Simulation summary

PtBrCl (space group Cm); r2SCAN+D4; formation enthalpy: -0.38 eV atom⁻¹
TlBrO3 (space group R3m); r2SCANh; formation enthalpy: -0.19 eV atom⁻¹ [measured: TlBrO3 (phase not stated): formation enthalpy = -136.4 kJ/mol (298 K)]
BaNi2S2 (space group I4/mmm); DFT-r2SCAN; formation enthalpy: -1.04 eV atom⁻¹
Sn6BaCs2 (space group P-3m1); DFT-r2SCAN; formation enthalpy: -0.40 eV atom⁻¹
NiBr2 (space group I41/amd); r2SCAN+rVV10; formation enthalpy: -0.59 eV atom⁻¹ [measured: NiBr2 (R-3m): formation enthalpy = -212 kJ/mol, or -0.732 eV/atom (298.15 K, solution calorimetry in HCl)]
antiperovskite PtCr3N; DFT-PBE; formation enthalpy: -0.38 eV atom⁻¹
Zn3Cs2TeS3 (space group Cm); r2SCAN+rVV10; formation enthalpy: -1.08 eV atom⁻¹
Ru3Fe (space group P6_3/mmc); DFT-r2SCAN; formation enthalpy: 0.10 eV atom⁻¹
Mg2BC2N2(CN) (space group P3m1); r2SCAN+rVV10; formation enthalpy: -0.02 eV atom⁻¹
Al2Ni3Mn (space group P-3m1); DFT-r2SCAN; formation enthalpy: -0.55 eV atom⁻¹
Ba2BiO3I (space group C2/m); r2SCAN+rVV10; formation enthalpy: -2.17 eV atom⁻¹
Ta5OsSe3 (space group Pmmn); r2SCAN+rVV10; formation enthalpy: -0.52 eV atom⁻¹
PtKO2 (space group Cmcm); DFT-r2SCAN; formation enthalpy: -1.06 eV atom⁻¹
HfZrO2 (space group P-6); DFT-r2SCAN; formation enthalpy: -2.85 eV atom⁻¹
MnSbO4 (space group P-1); r2SCAN+rVV10; formation enthalpy: -1.83 eV atom⁻¹
YNi2Br6 (space group P-31m); r2SCAN+rVV10; formation enthalpy: -1.18 eV atom⁻¹